{"compound": "antiperovskite InSc3N (110) surface", "method": "r²SCAN", "surface energy γ [J/m²]": 1.9}
{"compound": "Na2MgCl4", "space_group": "Pbam", "method": "r²SCAN+rVV10", "V/N [Å3/atom]": 22}
{"compound": "Sn3Al2PbAg2S8", "space_group": "P21/c, monoclinic", "system": "Sn-site In", "method": "the study of a defect (r²SCAN+rVV10, against HSE06's band edges)", "dopant formation energy at mid-gap [eV]": 0.80}
{"compound": "Al2SbP", "space_group": "I-42d, tetragonal", "method": "r²SCAN", "formation energy [eV per atom]": -0.5}
{"compound": "PtZnSe2", "space_group": "P42/mmc, tetragonal", "method": "r²SCAN+rVV10", "formation energy [eV per atom]": -0.5}
{"compound": "cesium tungstate", "space_group": "Pnma, orthorhombic", "system": "start: r²SCAN", "method": "G0W0 from r²SCAN", "lowest direct E_g^QP (G0W0 from r2SCAN) [eV]": 7.47, "lowest direct bandgap relative to the fundamental bandgap (one-shot GW from r2SCAN) [eV]": 0.00}
{"compound": "HfTi4N5", "space_group": "R-3m", "method": "r²SCAN", "shear elastic modulus [GPa]": 180, "tensile modulus [GPa]": 444, "measured": "Ti0.8Hf0.2N (alloy, Fm-3m): Young's modulus 447 GPa (film, Berkovich nanoindentation)"}
{"compound": "AlYBr6", "space_group": "C2/c, monoclinic", "method": "an estimate of Ce³⁺'s light (r²SCAN+U ΔSCF and a learned potential's force constants, scaled to measurement)", "estimated E_em (Ce³⁺, 5d→4f) [eV]": 3.38}
{"compound": "Mn5GeB2", "space_group": "I4/mcm, tetragonal", "method": "r²SCAN", "V/N [Å3/atom]": 11}
{"compound": "Al3RbSb2Te2", "space_group": "I-4m2, tetragonal", "method": "HSE", "computed minimum direct band gap [eV]": 1.84, "computed SOC-corrected band gap [eV]": 1.64}
{"compound": "Al3CrMoSi", "space_group": "Pc, monoclinic", "method": "GGA-PBEsol", "computed bandgap energy [eV]": 0.0}
{"compound": "AlGaCa2O5", "space_group": "Ima2, orthorhombic", "system": "ion: Cu, by: interstitial, directions: 1", "method": "r²SCAN (on a learned potential's structures, which DFT didn't relax again where its forces were small, with any size correction from that potential's own relaxations)", "migration energy E_m of Cu_i along the easiest route [eV]": 0.37}
{"compound": "RbSrSb", "space_group": "P4/nmm", "method": "r²SCAN+rVV10", "shear elastic modulus [GPa]": 8, "tensile modulus [GPa]": 20}
{"compound": "Zr2Ti2N3", "space_group": "C2/m", "method": "r²SCAN", "bulk modulus B_0 [GPa]": 220}
{"compound": "aluminum telluride", "space_group": "Cmc21, orthorhombic", "method": "r²SCAN", "r2SCAN electronic dielectric constant": 7.00}
{"compound": "Sr2ScNbO6", "space_group": "P21/c", "method": "r²SCAN", "formation energy [eV per atom]": -3.4}
{"compound": "NaMg2GaTe4", "space_group": "Pnma", "method": "r²SCAN+rVV10", "theoretical density [g/cm3]": 4.05, "energy relative to the most stable decomposition products [meV per atom]": 45, "energy of cohesion [eV per atom]": 3.05}
{"compound": "Ti2Ga5Ge", "space_group": "P-4m2", "method": "GGA-PBEsol", "formation energy [eV per atom]": -0.4}
{"compound": "Sn4AlCu3Ir2Hf5", "space_group": "C2, monoclinic", "system": "neutral vacant Cu site, Cu-rich", "method": "r²SCAN", "ΔE_f [eV]": 1.8}
{"compound": "Mo3CaF20", "space_group": "P-1, triclinic", "method": "r²SCAN+U+rVV10", "V/N [Å3/atom]": 14}
{"compound": "PbSiC2", "space_group": "Pna21", "method": "r²SCAN", "effective static dielectric constant seen by a point charge": 15.8}
{"compound": "Cd4Ir9Co2Ta3", "space_group": "Cmmm, orthorhombic", "method": "r²SCAN", "magnetic moment per atom [μ_B/atom]": 0.0}
{"compound": "AlInSbAs (01-18) surface", "space_group": "R3m, rhombohedral", "method": "r²SCAN+rVV10", "surface energy γ [J/m²]": 0.7}
{"compound": "BaO", "space_group": "P63/mmc", "system": "Cs on Ba's site", "method": "the study of a defect (r²SCAN, against HSE06's band edges, with one trapped carrier's self-interaction removed)", "E_f(defect) at E_F = (E_V + E_C)/2 for the most favorable chemical potentials [eV]": -0.04}
{"compound": "Ti10Nb2Mo4N15", "space_group": "I4/mmm", "method": "r²SCAN", "V/N [Å3/atom]": 10}
{"compound": "HfThO4 (11-1) surface", "space_group": "P2/c, monoclinic", "system": "against: InP", "method": "HSE06, as a correction to r²SCAN", "ionisation energy calculated with HSE06 [eV]": 7.66, "EA (HSE06) [eV]": 1.32}
{"compound": "SrSiN2", "space_group": "P21/c, monoclinic", "method": "a calculation of Ce³⁺'s light (PBEsol ΔSCF and a learned potential's force constants)", "linewidth of each of the two Ce(III) emission sub-bands at 300 K [meV]": 302}
{"compound": "NaSiBO4", "space_group": "Pca21, orthorhombic", "method": "r²SCAN", "theoretical density [g/cm3]": 2.81, "energy relative to the most stable decomposition products [meV per atom]": 63, "energy of cohesion [eV per atom]": 5.99}
{"compound": "Cs4Ta2S11", "space_group": "Pca21", "method": "derived from HSE06, and from the study of self-trapping (r²SCAN+rVV10, with the carrier's self-interaction removed)", "computed band gap E_g less the depth of the STH state [eV]": 1.99}
{"compound": "B10O9N4 (0001) surface", "space_group": "P-62m, hexagonal", "system": "another cut", "method": "r²SCAN", "surface energy γ [J/m²]": 0.0}
{"compound": "Sr8O7", "space_group": "P4/mmm, tetragonal", "method": "r²SCAN+rVV10", "shear elastic modulus [GPa]": 52}
{"compound": "V2AlO4", "space_group": "P21/m, monoclinic", "method": "r²SCAN", "surface energy weighted by Wulff facet area fractions [J/m²]": 1.22, "surface area fraction of the dominant form on the equilibrium crystal shape [%]": 50, "equilibrium crystal shape (ECS) flatness": 1.42, "elongation ratio of the Wulff shape": 1.06, "energy of formation of a 5 nm nanocrystal [eV per atom]": -2.650}